Computed values

tetragonal copper iron selenide (space group No. 111)
functional: r²SCANh
mean atomic volume: 22.0 Å^3/atom
experimental value: CuFeSe2 (P-42c): volume = 21.12 Å³/atom (diffraction)

cubanite (CuFe2S3) (space group No. 62)
functional: revTPSS
unit-cell parameter a: 6.205 angstrom
b: 10.862 angstrom
c-axis lattice parameter: 6.320 angstrom
experimental value: a = 6.234, b = 11.12, c = 6.468 Å (diffraction, on the paper's own axes)